compound & symmetry & case & functional & remark & result & expt. \\
\hline
B1 HNa & - & under biaxial strain of +2% in the (001) plane & PBE & - & mean atomic volume 15 Å³ per atom & unstrained HNa (Fm-3m): volume 14.53 Å³/atom (diffraction) \\
rhombohedral MnO & R3̄m & - & PBE & - & computed band-gap energy 1.1 eV & MnO (Fm-3m): band gap 3.6 eV (298 K) \\
hexagonal BaY₂Zr & P6̄m2 & - & PET-OMat-S (machine-learned potential) & - & mean atomic volume 34 Å³ per atom & - \\
gray antimony (Sb) & - & under biaxial strain of -2.4% in the (0001) plane & PBE+D3 & - & mean Fermi velocity ⟨vF⟩ 6.202 10⁵ m/s; strain energy 10.83 meV per atom; average in-plane stress (σxx + σyy)/2 (tensile > 0) -2.117 GPa & - \\
tetragonal AlNbO₆Pb₂ & P4/mmm & - & SevenNet-l3i5 (machine-learned potential) & - & K0 165 GPa & - \\
tetragonal Al₂CuMn & P4/mmm & - & PBEsol & - & net magnetic moment μ 0.5 μB per atom & - \\
monoclinic AsGa₃O₁₂P₂ & C2 & under biaxial strain of +1.6% in the (100) plane & r2SCAN & - & longest O bond length in the first coordination shell 1.837 Å; out-of-plane strain normal to (100) -1.198 % & - \\
rhombohedral Ga₂InO₆Sc & R3 & R3 ordered phase, 50% dissimilar pairs & revTPSS & doubtful: it includes the strain energy of another functional's geometry & E_f -2.2 eV/atom & - \\